{"compound": "Zn₈TeSe₇", "space_group": "F4̄3m, No. 216", "method": "DFT-HSE06", "theoretical band-gap energy [eV]": 2.13}
{"compound": "Sr₅Ge₂Po₂", "space_group": "Cmce, No. 64", "method": "DFT-r2SCAN", "crystallographic density Dx [g/cm3]": 5.37, "energy above the lowest-energy combination of other phases [meV/atom]": -18, "E_coh [eV/atom]": 3.52}
{"compound": "Y₃NiBi₃", "space_group": "I4̄m2, No. 119", "method": "DFT-r2SCAN", "crystallographic density Dx [g/cm3]": 8.11, "energy above the lowest-energy combination of other phases [meV/atom]": 26, "E_coh [eV/atom]": 4.35, "density of states at the Fermi energy [per eV per atom]": 0.13}
{"compound": "Sc₃Zr₂Bi₃(0001) surface", "space_group": "P6₃/mcm, No. 193", "method": "DFT-r2SCAN", "ΔE_ads of undissociated CH₄ at the r²SCAN level [eV]": -0.21}
{"compound": "CsTa9W4GaBi4", "space_group": "Pmmm", "method": "a learned potential, on a structure that the potential relaxed and DFT didn't", "mean atomic volume of the structure optimised with a machine-learned potential and not with DFT [Å3/atom]": 22.33, "E_f (MLIP energy and geometry, not DFT-relaxed) [eV/atom]": -0.039, "ML-potential decomposition energy (negative if stable, structure relaxed by the potential and not by DFT) [meV/atom]": 122}
{"compound": "Ga5Al3SiO14", "space_group": "Cm", "method": "DFT-r2SCAN", "net magnetization [μ_B/atom]": 0.00}
{"compound": "MgPt5Zn2", "space_group": "I4/mmm", "method": "DFT-r2SCAN", "net magnetization [μ_B/atom]": 0.00}
{"compound": "YBiAsI₃", "space_group": "P3, No. 143", "system": "Hᵢ", "method": "the study of a defect (r2SCAN+rVV10, against HSE06's band edges)", "defect formation energy at mid-gap under the most favorable growth conditions [eV]": 0.68}
{"compound": "Hf₄N₅(0001) surface", "space_group": "R3̄m, No. 166", "method": "DFT-r2SCAN", "surface energy σ [J/m2]": 0.66}
{"compound": "orthorhombic GdAlO₃", "method": "DFT-r2SCAN", "average volume per atom [Å3/atom]": 10.3, "experimental value": "volume = 10.38 Å³/atom (295 K, diffraction)"}
{"compound": "GaThN", "space_group": "Cmcm, No. 63", "method": "r2SCAN+rVV10", "net magnetization [μ_B/atom]": 0.00}
{"compound": "SrIr₂BeB", "space_group": "C2/c, No. 15", "method": "DFT-r2SCAN", "average volume per atom [Å3/atom]": 16.2}